Simulation summary

At the DFT (PBEsol) level, delafossite silver indium oxide (R-3m) (-2.4% biaxial strain in the (10-10) plane) shows a unit-cell parameter c of 18.36 Å, a ρ of 7.407 g cm⁻³, a nearest-neighbor distance averaged over all atoms of 2.055 Å, a d_min(In–first shell) of 2.150 Å, a distance from indium to the furthest atom in its first coordination sphere of 2.185 Å and an ε_zz (z normal to the (10-10) plane) of 2.405 %. In experiments on unstrained AgInO2 (3-layer polytype, R-3m), a = 3.276, c = 18.875 Å (powder X-ray diffraction).

According to DFT (PBEsol), trigonal AsGaInSb (P3m1) (+3% shear strain between [0001] and [1-100]) has a lowest q = 0 optical phonon frequency ν_opt (minus sign if imaginary) of 37.47 cm-1.

At the HSEsol level, tetragonal Ba2FeHgS4 (P4/mmm) (+0.5% biaxial strain in the (110) plane) shows a theoretical E_gap of 0.00 eV.

According to LDA+U, TiSiSe4 (P2) (remark: doubtful: it relaxed to a cell whose proportions differ from the given one's by over 8%) has an electron effective mass m* of 0.88 m_0.

According to DFT (r2SCAN), Y6GaAlN8 (C2/m) has a volume per atom of 13.2 Å³/atom.

According to MACE-MPA-0 (machine-learned potential), cubic MgO6ReSr2 (Fm-3m) (+2.4% shear strain between [001] and [110]) has a total energy per atom referenced to zero strain of 1.583 meV per atom and a shear stress component of 1.653 GPa.

According to WC, Ba2SrSn3O9 (P-3m1) has a theoretical min. direct gap of 0.389 eV.

At the PET-OMAD-S (machine-learned potential) level, chalcopyrite-type N2NaP (-2.4% biaxial strain in the (001) plane) shows a volume per atom of 10.6 Å³/atom. In the lab, unstrained N2NaP (I-42d) shows a volume of 10.78 Å³/atom (diffraction).

According to DFT (PBE), rhombohedral BaOSSr (R3m) has a hole conductivity effective mass (directional harmonic mean) of 0.664 m_0, a Voigt–Reuss–Hill shear modulus of 21.98 GPa, an aggregate Young's modulus Y (VRH) of 58.09 GPa, an elastic stiffness c11 of 76.75 GPa and an elastic stiffness c12 of 48.95 GPa.

At the EAM (force field) level, orthorhombic Co2Fe3Ni7 (Pmm2) shows a volume per atom of 11.1 Å³/atom.

According to DFT (PBE), monoclinic GeNiRuSi (P21/m) (+4.5% biaxial strain in the (010) plane, other dimensions held) has an electronic DOS in a window of about ±0.2 eV centered on the Fermi energy of 0.415 states/eV per atom, a total energy per atom referenced to zero strain of 64.55 meV per atom and a mean biaxial stress (tension positive) of 14.84 GPa.

According to PBE+D3(BJ), YTaBr7Cl (P1) (+2.4% biaxial strain in the (100) plane) has a distance from chlorine to the furthest atom in its first coordination sphere of 2.402 Å and an ε_zz (z normal to the (100) plane) of -1.492 %.

At the PET-MAD-S 1.6 (machine-learned potential) level, monoclinic LuO7Si2Y (C2) (+1.6% uniaxial strain along [001], other dimensions held) shows a total energy per atom referenced to zero strain of 1.993 meV per atom and a uniaxial stress (tension positive) of 3.103 GPa.

According to DFT (PBE), rhombohedral AlGaP2 (R3m) (remark: doubtful) has an average ε_∞ of 11.77 and a n_avg (long-wavelength limit, mean over directions) of 3.430.

According to PET-MAD-S 1.6 (machine-learned potential), monoclinic Al7GaP8 (Pm) (+2% uniaxial strain along [010]) has a total energy per atom referenced to zero strain of 3.299 meV per atom and a uniaxial stress (tension positive) of 2.520 GPa.

According to LAK, monoclinic Cr3Se4 (C2/m) has a net magnetic moment μ of 1.43 μB/atom.